Simulation summary

We ran DFT-HSE06 on PaLuBa2O6 in Fm-3m and found that its calculated band gap is 5.40 eV. When IrFe2 in P-3m1 (transition: Curie) is calculated with r²SCAN linear response, the mean-field Curie temperature from linear-response theory is 1953 K, the Curie-Weiss temperature from linear response is 1608 K and the magnon bandwidth from linear-response theory is 715 meV. When FeAgO3 in Pm-3m is calculated with DFT-r2SCAN, the formation energy from the elements is -0.70 eV atom⁻¹. When CrN in P6_3/mmc is calculated with DFT-PBE, the B_0 is 355 GPa. Experiment gives CrN (Pnma) a bulk modulus of 243 GPa (zero-pressure modulus from compression). When scheelite-type RbIO4 is calculated with rev-vdW-DF2, the magnetization M is 0.00 Bohr magnetons per atom. When diamond cubic Si in Fd-3m is calculated with DFT-PBE, the magnetization M is 0.00 Bohr magnetons per atom. We ran DFT-r2SCAN on CrB4 in Immm and found that its B_0 is 287 GPa. Experiment gives CrB4 (Pnnm) a bulk modulus of 232 GPa. When BaCoF4 in Cmc21 is calculated with PBE0, the PBE0 band gap is 5.96 eV. When MgS in P6_3mc is calculated with r²SCANh, the formation energy from the elements is -1.68 eV atom⁻¹. Experimentally, MgS (niningerite, Fm-3m) has a formation enthalpy of -348 kJ/mol (298.15 K). When ScBeYO4 in Pnma is calculated with DFT-HSE06, the calculated smallest direct gap is 5.76 eV. We ran DFT-r2SCAN on CoCaGe2 in Cmcm and found that its mean atomic volume is 18.1 Å^3/atom. We ran r²SCAN+rVV10 on Cu2NiSnS4 in I-4 and found that its ρ_calc is 4.78 g/cm3 and its E_coh per atom is 4.04 eV atom⁻¹. When HgK2F2 in P4/nmm is calculated with DFT-r2SCAN, the mean atomic volume is 22.1 Å^3/atom. We ran DFT-r2SCAN on TcScH8 in I-4 (ISPIN = 1) and found that its ρ_calc is 3.02 g/cm3 and its E_coh per atom is 3.09 eV atom⁻¹. We ran DFT-r2SCAN on Ti5SiAs2 in I4/mcm and found that its mean atomic volume is 15.3 Å^3/atom. We ran DFT-r2SCAN on HgPtGd in P-62m and found that its ρ_calc is 13.96 g/cm3, its E_hull (compound itself excluded from the hull) is -43 meV atom⁻¹, its E_coh per atom is 4.29 eV atom⁻¹ and its DOS(E_F) is 0.63 per eV per atom. When V2ZrO7 in P6_3/mmc is calculated with DFT-r2SCAN, the magnetization M is 0.00 Bohr magnetons per atom. When SnCdTl2Te4 in I-42m is calculated with r²SCAN+rVV10, the mean atomic volume is 32.8 Å^3/atom. In the lab, it shows a volume of 32.02 Å³/atom (175 K, diffraction). We ran DFT-r2SCAN on Ga2BaO4 in P6_322 and found that its formation energy from the elements is -2.42 eV atom⁻¹. When MoBr2Cl in Fddd is calculated with r²SCAN+U+rVV10, the formation energy from the elements is -1.03 eV atom⁻¹. We ran DFT-r2SCAN on CsRbV2F6 in P-6m2 and found that its mean atomic volume is 17.3 Å^3/atom. When SnCoO3 in R3c is calculated with r²SCAN+U, the ρ_calc is 6.64 g/cm3 and the E_hull (compound itself excluded from the hull) is 11 meV atom⁻¹. We ran DFT-r2SCAN on Ba2NiF6 in I4/mmm and found that its mean atomic volume is 14.8 Å^3/atom. When CrYCaO4 in Cmc2_1 is calculated with r²SCAN+U, the ρ_calc is 4.84 g/cm3 and the E_hull (compound itself excluded from the hull) is 57 meV atom⁻¹.